Relaxed structures from a DFT study of Ga on Zr's site in PbZrO3 (Pbam)

They can include metastable forms and reference structures, such as a clean host or a free molecule. Learned potentials proposed many of the starting structures, and made any amorphous part.

A periodic cell (GaO96Pb32Zr31, charge -1), relaxed in r2SCAN:
160
Lattice="0 11.8259 -8.2202 0 -11.8259 -8.2202 -11.8314 0 -8.2202" pbc="T T T"
O -8.872 -0.001 -22.469
Pb -10.67 1.659 -20.736
O -10.517 -1.852 -20.572
O -10.257 4.154 -20.626
O -5.905 0.001 -18.894
O -8.833 -0.037 -18.635
Zr -10.416 -7.381 -18.483
Zr -10.293 -1.456 -18.518
Zr -7.456 1.468 -18.522
Zr -10.412 4.449 -18.541
O -9.084 -3.11 -18.275
O -6.117 -2.812 -18.271
O -11.653 2.83 -18.28
O -5.725 2.813 -18.263
O -8.711 3.079 -18.297
O -7.693 -4.775 -16.461
Pb -7.142 -1.534 -16.463
O -10.65 -1.126 -16.454
O -4.745 -1.142 -16.456
O -7.092 1.14 -16.46
Pb -10.62 1.539 -16.475
Pb -4.704 1.531 -16.47
Pb -7.684 4.385 -16.477
O -10.063 4.759 -16.464
O -7.698 7.033 -16.459
Pb -10.085 7.45 -16.475
Pb -10.605 -10.153 -16.379
Pb -7.767 -7.431 -16.357
O -10.125 -7.158 -16.388
Pb -10.094 -4.444 -16.416
O -9.059 -3.095 -14.664
O -3.149 -3.089 -14.652
O -5.714 2.805 -14.65
O -9.061 8.736 -14.654
O -11.578 -8.967 -14.564
O -6.103 -2.839 -14.648
O -11.633 2.805 -14.637
O -8.68 3.098 -14.639
O -2.746 3.119 -14.626
O -8.702 -8.737 -14.546
Zr -4.498 -7.379 -14.405
Ga -10.436 -7.346 -14.405
Zr -7.348 -4.446 -14.404
Zr -10.293 -1.475 -14.395
Zr -4.38 -1.462 -14.4
Zr -7.453 1.467 -14.401
Zr -1.54 1.475 -14.407
Zr -10.416 4.447 -14.396
Zr -4.498 4.441 -14.403
Zr -7.345 7.372 -14.403
Zr -10.295 10.366 -14.408
O -11.822 -5.965 -14.264
O -5.943 -5.934 -14.264
O -2.966 0.023 -14.258
O -5.916 5.91 -14.257
O -8.876 0 -14.246
O -8.946 -5.941 -14.11
O -2.974 -5.904 -14.023
O -5.927 -0.011 -14.016
O -0.005 0.008 -14.049
O -8.88 5.91 -14.024
O -2.957 5.91 -14.029
Pb -7.821 -7.43 -12.5
Pb -4.759 -10.358 -12.355
O -4.284 -7.751 -12.351
Pb -10.084 -4.57 -12.424
O -7.575 -4.113 -12.362
O -1.325 1.843 -12.352
O -4.296 4.074 -12.353
Pb -1.743 4.455 -12.407
Pb -4.096 7.375 -12.364
O -7.228 -10.009 -12.348
Pb -1.81 -7.388 -12.344
Pb -4.118 -4.45 -12.344
O -1.633 -4.075 -12.348
O -10.516 -1.856 -12.349
O -4.586 -1.839 -12.35
Pb -7.077 -1.466 -12.333
Pb -1.132 -1.434 -12.336
Pb -10.68 1.471 -12.336
Pb -4.763 1.482 -12.332
O -7.241 1.845 -12.348
O -10.209 4.083 -12.335
Pb -7.737 4.44 -12.328
Pb -10.035 7.393 -12.324
O -7.564 7.737 -12.347
O -4.588 9.988 -12.348
Pb -7.067 10.36 -12.344
O -8.902 -5.898 -10.66
O -2.964 -5.912 -10.685
O -5.923 -0.006 -10.674
O -2.957 5.907 -10.677
O -0.021 -0.027 -10.646
O -8.887 5.907 -10.633
O -8.863 -0.006 -10.481
O -5.911 5.919 -10.458
O -5.9 -5.894 -10.416
O -0.007 -5.919 -10.428
O -2.968 0.006 -10.45
O -0.01 5.909 -10.438
Zr -1.532 -10.357 -10.292
Zr -4.501 -7.378 -10.295
Zr -7.355 -4.462 -10.313
Zr -1.424 -4.447 -10.297
Zr -10.288 -1.465 -10.297
Zr -4.379 -1.469 -10.297
Zr -7.459 1.476 -10.29
Zr -1.518 1.46 -10.303
Zr -4.49 4.448 -10.306
Zr -7.341 7.377 -10.29
Zr -1.427 7.374 -10.293
Zr -4.377 10.359 -10.293
O -2.762 -8.725 -10.067
O -6.121 -2.818 -10.07
O -11.641 2.811 -10.067
O -5.709 2.8 -10.071
O -8.691 3.094 -10.053
O -3.154 8.723 -10.056
O -9.045 -3.07 -10.009
O -3.154 -3.104 -10.049
O -0.192 -2.831 -10.038
O -2.778 3.075 -10.031
O -0.195 9.006 -10.041
Pb -7.131 -1.551 -8.252
Pb -4.697 1.538 -8.255
Pb -1.747 4.367 -8.257
O -1.168 -10.626 -8.229
Pb -1.711 -7.437 -8.229
O -4.127 -7.06 -8.239
O -1.782 -4.798 -8.239
Pb -4.166 -4.392 -8.224
Pb -1.196 -1.537 -8.239
O -4.736 -1.153 -8.241
O -10.645 -1.141 -8.242
O -7.104 1.149 -8.237
O -1.174 1.147 -8.235
O -4.137 4.774 -8.239
O -1.789 7.048 -8.236
Pb -4.174 7.437 -8.236
Pb -1.185 10.312 -8.239
O -3.13 -3.103 -6.42
O -6.103 -2.83 -6.428
O -0.168 -2.85 -6.446
O -5.721 2.809 -6.421
O -2.767 3.094 -6.429
O -0.188 9.003 -6.443
Zr -1.376 -4.497 -6.185
Zr -4.368 -1.483 -6.186
Zr -7.444 1.453 -6.183
Zr -1.537 1.462 -6.181
Zr -1.423 7.383 -6.18
O -2.965 0.002 -6.037
O -0.009 5.909 -6.033
O -5.913 -0.012 -5.802
O -0.009 -0.015 -5.8
O -1.607 -4.101 -4.133
Pb -1.143 -1.482 -4.128
O -1.33 1.839 -4.128
O -0.015 -0.013 -2.467
O -2.957 0 -2.205

A periodic cell (GaO96Pb32Zr31, charge +1), relaxed in r2SCAN:
160
Lattice="0 11.8259 -8.2202 0 -11.8259 -8.2202 -11.8314 0 -8.2202" pbc="T T T"
O -8.894 0.084 -22.378
Pb -10.655 1.594 -20.731
O -10.24 4.069 -20.641
O -10.514 -1.831 -20.549
O -5.903 0.096 -18.973
O -11.819 0.015 -18.823
O -8.766 -0.042 -18.696
O -11.65 6.039 -18.655
O -11.801 -5.868 -18.628
Zr -10.423 -7.37 -18.493
Zr -10.269 -1.42 -18.506
Zr -7.433 1.533 -18.488
Zr -10.393 4.403 -18.518
O -11.658 -8.995 -18.277
O -9.096 -3.122 -18.266
O -6.165 -2.746 -18.284
O -11.707 2.908 -18.254
O -5.784 2.903 -18.136
O -8.834 2.965 -18.096
O -4.774 -1.127 -16.455
O -7.103 1.119 -16.455
Pb -10.599 1.542 -16.467
Pb -7.662 4.387 -16.45
O -10.051 4.867 -16.484
O -7.737 7.059 -16.485
Pb -10.618 -10.157 -16.398
Pb -7.757 -7.402 -16.45
O -10.137 -7.136 -16.385
O -7.666 -4.793 -16.417
Pb -10.117 -4.421 -16.448
Pb -7.138 -1.503 -16.425
O -10.614 -1.141 -16.443
Pb -4.699 1.55 -16.431
Pb -10.151 7.461 -16.398
O -3.088 -3.005 -14.703
O -8.696 3.106 -14.658
O -11.571 -8.973 -14.58
O -9.045 -3.122 -14.61
O -6.033 -2.945 -14.636
O -11.636 2.821 -14.641
O -5.712 2.8 -14.623
O -2.726 3.158 -14.587
O -9.038 8.771 -14.601
O -8.607 -8.639 -14.544
Ga -10.544 -7.317 -14.446
Zr -7.386 -4.413 -14.36
Zr -1.45 -4.419 -14.371
Zr -10.312 -1.469 -14.382
Zr -4.381 -1.453 -14.378
Zr -7.471 1.465 -14.393
Zr -1.548 1.481 -14.393
Zr -10.429 4.475 -14.406
Zr -4.506 4.466 -14.382
Zr -7.357 7.387 -14.4
Zr -10.278 10.392 -14.384
Zr -4.531 -7.396 -14.349
O -3.005 0.066 -14.256
O -5.956 5.896 -14.262
O -8.91 0.016 -14.23
O -9.032 -5.957 -14.04
O -3.085 -5.842 -14.042
O -5.965 -0.036 -14.032
O -0.018 0.008 -14.049
O -8.901 5.933 -14.031
O -2.996 5.953 -14
O -6.307 -6.279 -13.915
Pb -8.003 -7.419 -12.736
Pb -4.598 -10.389 -12.398
Pb -1.813 -7.379 -12.352
Pb -4.77 1.506 -12.351
Pb -1.758 4.449 -12.45
Pb -7.745 4.47 -12.356
O -7.314 -9.502 -12.306
O -4.253 -7.767 -12.31
Pb -10.127 -4.416 -12.331
O -7.587 -4.059 -12.34
O -1.648 -4.057 -12.329
O -10.529 -1.881 -12.339
O -4.579 -1.811 -12.332
Pb -7.099 -1.429 -12.28
Pb -1.126 -1.44 -12.302
Pb -10.686 1.493 -12.339
O -7.264 1.837 -12.346
O -1.336 1.845 -12.339
O -10.22 4.113 -12.344
O -4.289 4.086 -12.332
Pb -10.029 7.431 -12.298
Pb -4.105 7.379 -12.277
O -7.551 7.703 -12.331
O -4.592 9.984 -12.33
Pb -7.109 10.348 -12.258
Pb -4.129 -4.427 -12.21
O -8.563 -6.24 -10.91
O -2.913 -5.925 -10.663
O -11.811 -0.004 -10.671
O -5.915 0.014 -10.648
O -8.851 5.885 -10.585
O -2.907 5.886 -10.617
O -8.817 -0.077 -10.473
O -5.756 -5.778 -10.384
O -2.95 -0.003 -10.424
O -5.862 5.977 -10.445
Zr -1.527 -10.346 -10.273
Zr -4.482 -7.375 -10.264
Zr -7.319 -4.471 -10.317
Zr -1.417 -4.433 -10.274
Zr -10.296 -1.477 -10.273
Zr -4.378 -1.441 -10.279
Zr -7.469 1.479 -10.293
Zr -1.525 1.476 -10.29
Zr -4.494 4.454 -10.281
Zr -7.334 7.382 -10.267
Zr -1.39 7.361 -10.275
Zr -4.39 10.381 -10.287
O -9.166 -3.242 -10.121
O -3.197 -3.119 -10.058
O -6.156 -2.8 -10.068
O -5.755 2.829 -10.065
O -3.173 8.735 -10.053
O -2.784 -8.747 -10.03
O -0.195 -2.799 -10.031
O -2.839 3.044 -9.965
O -8.742 3.058 -10.048
O -0.236 9.049 -10.035
Pb -4.64 1.564 -8.292
O -1.167 -10.631 -8.218
Pb -1.707 -7.41 -8.212
O -4.106 -7.033 -8.206
O -1.792 -4.77 -8.226
Pb -4.182 -4.408 -8.21
Pb -7.127 -1.554 -8.246
Pb -1.182 -1.532 -8.231
O -10.598 -1.171 -8.222
O -4.77 -1.114 -8.214
O -7.146 1.169 -8.21
O -1.209 1.165 -8.22
Pb -1.786 4.378 -8.217
O -4.229 4.769 -8.186
O -1.767 7.068 -8.226
Pb -4.135 7.48 -8.23
Pb -1.196 10.301 -8.186
O -0.133 -2.876 -6.462
O -3.107 -3.034 -6.401
O -6.097 -2.822 -6.436
O -5.638 2.723 -6.404
O -2.775 3.125 -6.38
O -0.166 8.999 -6.4
Zr -1.405 -4.465 -6.167
Zr -4.388 -1.487 -6.156
Zr -7.39 1.458 -6.206
Zr -1.533 1.468 -6.178
O -0.08 -5.992 -6.044
O -3.054 0.086 -5.979
O -0.063 5.895 -6.034
O -0.035 -0.032 -5.799
O -5.978 0.03 -5.657
O -1.588 -4.093 -4.106
Pb -1.17 -1.469 -4.055
O -1.328 1.848 -4.116
O -2.948 -0.003 -2.234

A periodic cell (GaO96Pb32Zr31, atomic moments summing to 0.9 μB), relaxed in r2SCAN:
160
Lattice="0 11.8259 -8.2202 0 -11.8259 -8.2202 -11.8314 0 -8.2202" pbc="T T T"
O -8.878 0.002 -22.463
Pb -10.681 1.643 -20.721
O -10.519 -1.859 -20.571
O -10.26 4.138 -20.628
O -5.91 0.004 -18.9
O -8.837 -0.035 -18.639
Zr -10.421 -7.379 -18.486
Zr -10.298 -1.455 -18.516
Zr -7.46 1.468 -18.519
Zr -10.419 4.451 -18.541
O -9.087 -3.108 -18.27
O -6.126 -2.809 -18.262
O -11.66 2.83 -18.271
O -5.728 2.815 -18.258
O -8.718 3.079 -18.288
O -7.7 -4.782 -16.459
Pb -7.145 -1.529 -16.461
O -10.659 -1.118 -16.454
O -4.749 -1.132 -16.455
O -7.097 1.136 -16.458
Pb -10.624 1.533 -16.472
Pb -4.712 1.531 -16.47
Pb -7.687 4.386 -16.475
O -10.067 4.771 -16.467
O -7.706 7.028 -16.459
Pb -10.09 7.448 -16.469
Pb -10.611 -10.161 -16.379
Pb -7.767 -7.433 -16.36
O -10.125 -7.136 -16.389
Pb -10.097 -4.445 -16.418
O -9.062 -3.093 -14.67
O -3.155 -3.088 -14.655
O -6.111 -2.833 -14.65
O -5.716 2.806 -14.654
O -9.066 8.738 -14.659
O -11.582 -8.964 -14.575
O -8.708 -8.733 -14.554
O -11.636 2.808 -14.643
O -8.682 3.1 -14.644
O -2.751 3.12 -14.632
Zr -7.452 -10.369 -14.404
Zr -4.502 -7.377 -14.405
Ga -10.439 -7.348 -14.408
Zr -7.35 -4.443 -14.402
Zr -10.297 -1.474 -14.397
Zr -4.385 -1.46 -14.399
Zr -7.457 1.468 -14.401
Zr -1.545 1.479 -14.406
Zr -10.417 4.449 -14.399
Zr -4.5 4.443 -14.401
Zr -7.351 7.373 -14.402
Zr -10.3 10.367 -14.406
O -11.822 -5.967 -14.259
O -5.946 -5.932 -14.257
O -2.969 0.024 -14.254
O -5.92 5.912 -14.253
O -8.877 -0.001 -14.241
O -8.95 -5.938 -14.099
O -2.978 -5.902 -14.017
O -5.93 -0.008 -14.011
O -0.009 0.013 -14.041
O -8.884 5.911 -14.015
O -2.963 5.914 -14.022
Pb -7.833 -7.426 -12.499
Pb -4.762 -10.361 -12.355
O -4.287 -7.759 -12.351
Pb -10.085 -4.56 -12.415
O -7.578 -4.101 -12.362
O -1.637 -4.066 -12.35
O -1.328 1.856 -12.352
O -4.301 4.067 -12.353
Pb -1.743 4.462 -12.408
Pb -4.101 7.374 -12.359
O -7.234 -9.997 -12.347
Pb -1.817 -7.385 -12.346
Pb -4.122 -4.448 -12.341
O -10.518 -1.86 -12.35
O -4.591 -1.845 -12.349
Pb -7.081 -1.466 -12.331
Pb -1.14 -1.433 -12.333
Pb -10.686 1.469 -12.343
Pb -4.767 1.481 -12.334
O -7.246 1.856 -12.348
O -10.214 4.076 -12.335
Pb -7.737 4.449 -12.331
Pb -10.037 7.391 -12.326
O -7.567 7.748 -12.345
O -4.593 9.979 -12.347
Pb -7.071 10.365 -12.343
O -8.904 -5.9 -10.671
O -2.964 -5.91 -10.688
O -5.925 -0.001 -10.675
O -0.019 -0.016 -10.657
O -2.96 5.91 -10.678
O -8.891 5.906 -10.638
O -8.867 -0.007 -10.483
O -2.968 0.001 -10.456
O -5.915 5.923 -10.461
O -5.903 -5.891 -10.418
O -0.01 -5.913 -10.432
O -0.012 5.917 -10.446
Zr -1.538 -10.355 -10.294
Zr -4.504 -7.374 -10.295
Zr -7.357 -4.46 -10.311
Zr -1.431 -4.441 -10.299
Zr -10.293 -1.466 -10.296
Zr -4.384 -1.467 -10.296
Zr -7.463 1.476 -10.293
Zr -1.528 1.46 -10.303
Zr -4.496 4.45 -10.308
Zr -7.346 7.377 -10.29
Zr -1.432 7.38 -10.291
Zr -4.384 10.361 -10.294
O -2.767 -8.724 -10.057
O -6.128 -2.814 -10.065
O -11.646 2.814 -10.055
O -5.716 2.801 -10.064
O -3.162 8.725 -10.052
O -9.054 -3.075 -10.006
O -3.162 -3.103 -10.041
O -0.202 -2.82 -10.039
O -8.698 3.094 -10.043
O -2.786 3.076 -10.021
O -0.201 9.011 -10.037
Pb -4.702 1.539 -8.252
Pb -1.752 4.372 -8.252
O -1.171 -10.638 -8.229
Pb -1.715 -7.435 -8.226
O -4.131 -7.05 -8.238
O -1.785 -4.799 -8.241
Pb -4.168 -4.39 -8.225
Pb -7.133 -1.549 -8.249
Pb -1.206 -1.536 -8.237
O -10.652 -1.129 -8.24
O -4.742 -1.143 -8.239
O -7.108 1.142 -8.239
O -1.177 1.139 -8.237
O -4.141 4.784 -8.24
O -1.794 7.042 -8.237
Pb -4.178 7.441 -8.235
Pb -1.195 10.31 -8.24
O -3.135 -3.1 -6.423
O -6.108 -2.83 -6.433
O -0.174 -2.846 -6.448
O -5.724 2.808 -6.423
O -2.77 3.096 -6.435
O -0.194 9.01 -6.443
Zr -1.379 -4.499 -6.187
Zr -4.376 -1.477 -6.182
Zr -1.539 1.463 -6.182
Zr -1.427 7.385 -6.183
O -2.967 0.003 -6.031
O -0.012 5.912 -6.026
O -5.923 -0.008 -5.797
O -0.015 -0.015 -5.793
O -1.613 -4.091 -4.134
Pb -1.148 -1.483 -4.125
O -1.333 1.849 -4.129
O -0.017 -0.01 -2.472
O -2.96 0 -2.205

A periodic cell (GaO48Pb16Zr15, charge +1), relaxed in r2SCAN with forces of up to 0.19 eV/Å left:
80
Lattice="-5.9157 0 8.2202 5.9157 0 8.2202 0 11.8259 0" pbc="T T T"
O 0.173 2.895 1.788
O -0.173 8.996 1.799
Ga 1.305 4.445 2.021
O 0.059 5.908 2.121
Zr -1.382 7.345 2.052
O 0.011 0.014 2.389
Pb 1.132 1.487 4.041
O 1.424 4.104 4.019
Pb 1.787 7.352 4.024
O -1.313 1.845 4.11
Pb -1.778 4.444 4.055
O -1.593 7.702 4.108
O 1.305 9.99 4.103
Pb -1.139 10.342 4.131
O 3.121 5.705 5.558
O 0.022 0.017 5.811
O -2.915 5.892 5.844
O -2.942 11.811 5.988
O 3.037 11.78 5.979
O 3.085 3.066 6.098
O 0.09 6.011 6.056
Zr 1.559 10.36 6.149
Zr -1.551 1.479 6.157
Zr 4.426 1.472 6.194
Zr 1.345 4.444 6.202
Zr -1.428 7.385 6.184
Zr -4.378 10.37 6.161
O 0.142 2.857 6.424
O -2.811 3.064 6.432
O 2.721 8.646 6.369
O -3.171 8.726 6.359
O -0.215 9.044 6.403
O -1.187 1.139 8.229
O 4.685 1.183 8.203
Pb 1.229 1.539 8.182
O 1.833 4.744 8.176
O -1.815 7.042 8.247
O 4.12 7.003 8.189
Pb -4.228 7.382 8.215
Pb -1.199 10.284 8.174
O -4.731 10.67 8.208
O 1.173 10.709 8.223
Pb -4.68 1.685 8.295
Pb 4.251 4.456 8.265
O -4.158 4.729 8.334
Pb 1.743 7.467 8.271
Pb 4.713 10.278 8.266
Pb -1.839 4.43 8.361
O 0.22 2.811 9.961
O 2.811 8.773 10.019
O -0.179 9.005 10.017
O 3.166 3.132 10.089
O -3.195 8.631 10.113
Zr -1.488 1.43 10.234
O -2.827 3.069 10.238
Zr 4.383 1.498 10.268
Zr 1.419 4.445 10.276
Zr -1.384 7.386 10.295
Zr -4.361 10.347 10.261
Zr 1.552 10.366 10.294
O 2.924 0.057 10.418
O 0.031 5.924 10.356
O -2.908 11.797 10.464
O 2.988 5.908 10.607
O -0.006 0.059 10.742
O -2.86 5.7 10.759
Pb -2.306 4.138 12.229
Pb 1.255 1.517 12.315
O -1.239 2.214 12.306
O 1.603 4.13 12.341
O -1.599 7.758 12.316
O 1.327 9.972 12.324
Pb 1.831 7.386 12.375
Pb -1.177 10.327 12.367
O 0.002 0.082 13.9
O 0.103 6.001 14.342
Zr -1.407 7.369 14.34
Zr 1.438 4.45 14.408
O -0.241 9.043 14.589
O 0.168 2.868 14.718

A periodic cell (GaO48Pb16Zr15, charge +1), relaxed in r2SCAN with forces of up to 0.18 eV/Å left:
80
Lattice="-5.9157 0 8.2202 5.9157 0 8.2202 0 11.8259 0" pbc="T T T"
O -0.203 9.063 1.907
O 0.254 2.902 1.991
Ga 1.454 4.473 2.039
Zr -1.359 7.331 2.066
O 0.086 5.892 2.27
O 0.193 0.242 2.586
Pb 1.72 7.289 4.026
Pb 0.782 1.824 4.053
O -1.427 1.902 4.111
O 1.661 3.794 4.087
Pb -1.761 4.565 4.119
O -1.623 7.727 4.128
O 1.355 9.956 4.127
Pb -1.107 10.248 4.145
O 0.259 0.275 5.587
O 2.962 5.845 5.719
O -2.899 5.87 5.868
O 0.071 5.968 5.97
Zr 1.6 10.368 6.145
O -2.798 11.705 6.065
O 3.109 11.732 6.115
Zr -1.583 1.495 6.22
Zr 4.417 1.486 6.195
O 0.153 2.87 6.247
Zr -1.398 7.386 6.206
Zr -4.352 10.364 6.217
Zr 1.465 4.478 6.251
O -0.265 9.145 6.335
O -3.195 8.655 6.364
O -2.841 3.015 6.502
O 3.118 3.037 6.499
O 2.773 8.734 6.464
O -1.116 1.128 8.207
Pb 1.248 1.512 8.184
O 1.762 4.781 8.241
O 4.16 7.027 8.233
O -1.777 7.069 8.241
Pb -4.189 7.355 8.247
Pb 4.693 10.255 8.191
O 1.148 10.717 8.202
O 4.8 1.153 8.276
Pb -1.832 4.39 8.328
Pb 4.229 4.38 8.254
O -4.184 4.731 8.314
Pb 1.777 7.47 8.296
Pb -1.227 10.29 8.29
O -4.73 10.663 8.261
Pb -4.658 1.635 8.374
O 3.131 3.077 9.999
O 2.804 8.728 10.037
O -0.146 8.947 10.033
O 0.224 2.787 10.091
O -2.771 3.072 10.067
O -3.146 8.704 10.078
Zr 4.302 1.473 10.238
Zr -1.515 1.456 10.297
Zr 1.42 4.448 10.321
Zr -1.423 7.372 10.311
Zr 1.536 10.332 10.287
Zr -4.329 10.35 10.316
O -0.055 5.851 10.428
O -2.878 11.781 10.381
O 2.985 11.808 10.383
O 2.996 5.891 10.637
O -3.023 5.807 10.675
O 0.033 11.809 10.666
Pb -1.804 4.374 12.202
Pb 1.16 1.482 12.318
O -1.617 7.714 12.334
O 1.382 9.988 12.345
O -1.32 1.786 12.355
O 1.645 4.091 12.367
Pb 1.824 7.464 12.423
Pb -1.132 10.381 12.421
O 0.081 0.014 14.023
O 0.049 5.961 14.31
Zr 1.418 4.447 14.422
Zr -1.437 7.363 14.366
O -0.215 9.02 14.594
O 0.165 2.849 14.675

A periodic cell (GaO48Pb16Zr15, charge +1), relaxed in HSE06 with forces of up to 0.11 eV/Å left:
80
Lattice="-5.9157 0 8.2202 5.9157 0 8.2202 0 11.8259 0" pbc="T T T"
O -0.123 8.908 1.777
O 0.247 2.849 1.883
Ga 1.25 4.537 1.992
Zr -1.44 7.35 2.048
O -0.149 5.807 2.133
O -0.066 11.785 2.32
Pb 1.149 1.647 3.877
Pb -1.818 4.417 3.932
O 1.59 4.053 4.006
O -1.353 1.805 4.089
Pb 1.742 7.442 4.137
O -1.609 7.653 4.111
O 1.304 10.013 4.105
Pb -1.109 10.335 4.226
O 3.29 5.551 5.503
O -2.869 5.857 5.925
O 0.002 11.803 5.907
O 0.224 6.048 6.005
O -2.897 11.766 5.999
O 3.065 11.766 5.992
Zr -1.537 1.475 6.138
Zr 1.435 4.386 6.144
Zr 1.579 10.407 6.149
Zr 4.391 1.544 6.173
Zr -1.364 7.307 6.175
Zr -4.364 10.394 6.169
O 0.12 2.892 6.347
O 2.668 8.604 6.31
O -3.184 8.698 6.328
O -0.241 9.038 6.338
O -2.87 3.003 6.435
O 2.962 2.937 6.562
Pb 1.238 1.555 8.128
Pb -1.149 10.239 8.128
O -1.227 1.221 8.231
O 4.691 1.236 8.214
Pb -1.879 4.375 8.216
O 1.69 4.778 8.213
O 4.078 7.044 8.156
O -1.717 7.098 8.246
Pb -4.16 7.381 8.2
Pb 1.762 7.509 8.238
O -4.711 10.618 8.209
O 1.191 10.599 8.227
Pb -4.733 1.719 8.257
Pb 4.142 4.379 8.259
O -4.206 4.688 8.297
Pb 4.769 10.255 8.292
O 2.855 8.837 10.018
O 0.313 2.705 10.067
O -2.656 3.177 10.127
O 3.165 3.156 10.122
O -3.111 8.739 10.092
O -0.116 8.879 10.063
Zr -1.488 1.433 10.224
Zr 4.348 1.438 10.254
Zr 1.354 4.45 10.295
Zr -1.485 7.424 10.315
Zr 1.53 10.327 10.306
Zr -4.368 10.382 10.27
O 2.827 0.109 10.42
O -3.003 0.079 10.456
O -3.135 5.883 10.63
O 2.815 5.971 10.566
O -0.43 5.516 10.735
O -0.073 0.013 10.763
Pb -2.115 4.403 11.903
Pb 1.262 1.466 12.218
O 1.646 4.12 12.344
O -1.666 7.741 12.335
O 1.341 9.998 12.341
O -1.42 2.333 12.353
Pb 1.855 7.436 12.514
Pb -1.159 10.359 12.467
O 0.01 0.091 13.936
O 0.199 6.09 14.325
Zr -1.38 7.346 14.342
Zr 1.423 4.449 14.386
O -0.252 9.039 14.559
O 0.092 2.934 14.724

A periodic cell (GaO48Pb16Zr15, net moment 1 μB), relaxed in HSE06:
80
Lattice="-5.9157 0 8.2202 5.9157 0 8.2202 0 11.8259 0" pbc="T T T"
O -0.145 8.95 1.795
O 0.266 2.853 1.906
Ga 1.299 4.509 2.019
Zr -1.39 7.342 2.055
O -0.024 5.869 2.181
O -0.026 11.811 2.353
Pb 1.137 1.648 3.9
O 1.571 4.098 4.039
Pb -1.813 4.434 3.976
O -1.313 1.806 4.103
Pb 1.803 7.321 4.073
O -1.621 7.677 4.113
O 1.312 10.024 4.109
Pb -1.083 10.377 4.182
O 3.046 5.794 5.675
O -2.935 5.899 5.882
O -0.025 11.779 5.888
O 0.086 5.964 6.025
O -2.926 11.81 6.008
O 3.034 11.784 6.037
Zr -1.531 1.481 6.15
Zr 1.575 10.39 6.147
Zr 4.386 1.494 6.186
Zr 1.404 4.43 6.171
Zr -1.391 7.343 6.173
Zr -4.353 10.396 6.171
O -3.163 8.723 6.341
O 0.164 2.845 6.378
O -2.818 3.045 6.428
O 3.075 3.036 6.396
O 2.743 8.693 6.383
O -0.196 8.999 6.385
Pb -1.131 10.266 8.148
O -1.184 1.207 8.231
O 4.723 1.263 8.23
Pb 1.197 1.572 8.177
Pb 4.142 4.378 8.224
O 1.77 4.721 8.209
O -1.777 7.105 8.231
O 4.13 7.058 8.198
Pb -4.14 7.44 8.219
Pb 1.796 7.527 8.244
O -4.704 10.609 8.213
O 1.198 10.64 8.227
Pb -4.718 1.723 8.277
Pb -1.889 4.369 8.298
O -4.201 4.656 8.311
Pb 4.776 10.245 8.252
O 2.825 8.789 10.027
O -0.142 8.96 10.028
O 0.26 2.777 10.06
O 3.195 3.143 10.114
O -3.147 8.709 10.079
O -2.716 3.097 10.166
Zr -1.5 1.411 10.253
Zr 4.356 1.451 10.269
Zr 1.386 4.476 10.28
Zr -1.401 7.409 10.285
Zr -4.361 10.361 10.278
Zr 1.55 10.36 10.297
O -2.967 0.021 10.426
O 2.901 0.065 10.405
O -0.1 5.833 10.418
O -3.018 5.837 10.641
O 2.932 5.927 10.605
O -0.022 11.824 10.701
Pb -2.108 4.317 12.078
Pb 1.151 1.536 12.315
O -1.319 1.997 12.338
O 1.624 4.133 12.342
O -1.633 7.715 12.317
O 1.332 9.995 12.333
Pb 1.87 7.418 12.43
Pb -1.116 10.339 12.426
O 0.004 0.029 13.982
O 0.079 5.983 14.316
Zr 1.426 4.463 14.396
Zr -1.405 7.353 14.354
O 0.172 2.858 14.644
O -0.223 9.021 14.574

A periodic cell (GaO48Pb16Zr15, charge -1), relaxed in HSE06:
80
Lattice="-5.9157 0 8.2202 5.9157 0 8.2202 0 11.8259 0" pbc="T T T"
O -0.157 8.955 1.799
O 0.284 2.876 1.939
Ga 1.332 4.549 2.046
Zr -1.399 7.344 2.055
O -0.022 5.885 2.188
O -0.02 0 2.354
Pb 1.161 1.755 3.884
O 1.586 4.172 4.044
Pb -1.818 4.425 3.986
Pb 1.794 7.261 4.025
O -1.301 1.806 4.105
O -1.65 7.682 4.112
O 1.306 10.028 4.11
Pb -1.071 10.408 4.165
O 2.904 5.95 5.843
O -2.985 5.921 5.882
O -0.053 11.75 5.9
O -2.937 0.001 6.015
O -0.004 5.905 6.022
Zr 1.418 4.465 6.143
Zr 1.574 10.397 6.144
O 3.001 11.817 6.076
Zr -1.518 1.48 6.151
Zr 4.385 1.487 6.171
Zr -1.406 7.347 6.171
Zr -4.344 10.392 6.18
O 3.127 3.082 6.337
O -3.154 8.728 6.334
O 0.199 2.818 6.356
O -2.795 3.06 6.424
O 2.803 8.78 6.446
O -0.169 8.965 6.4
O -1.165 1.218 8.226
O 4.727 1.308 8.238
Pb 1.177 1.601 8.176
Pb 4.124 4.374 8.214
O 1.759 4.652 8.218
O -1.78 7.121 8.22
O 4.15 7.066 8.214
Pb 1.811 7.521 8.195
Pb 4.783 10.23 8.21
Pb -1.122 10.27 8.158
O -4.696 10.594 8.213
O 1.202 10.635 8.225
Pb -4.719 1.756 8.29
Pb -1.905 4.346 8.322
O -4.224 4.611 8.307
Pb -4.129 7.426 8.262
O 2.805 8.759 10.024
O -0.157 8.96 10.029
O 0.241 2.783 10.097
O 3.195 3.133 10.133
O -3.149 8.73 10.066
O -2.713 3.064 10.159
Zr -1.513 1.403 10.278
Zr 4.355 1.441 10.271
Zr 1.393 4.473 10.281
Zr -1.414 7.396 10.269
Zr -4.37 10.368 10.279
Zr 1.552 10.356 10.281
O -2.967 0.002 10.397
O 2.93 0.037 10.405
O -0.074 5.859 10.377
O -3.058 5.892 10.55
O 2.94 5.907 10.607
O 0.005 11.791 10.655
Pb -1.935 4.361 12.111
Pb 1.127 1.524 12.326
O -1.293 1.787 12.337
O 1.624 4.124 12.344
O -1.659 7.665 12.311
O 1.33 9.996 12.331
Pb 1.863 7.442 12.425
Pb -1.091 10.355 12.409
O -0.004 11.802 14.025
O 0.012 5.927 14.312
Zr 1.421 4.464 14.392
Zr -1.432 7.345 14.356
O 0.195 2.824 14.593
O -0.205 8.997 14.577
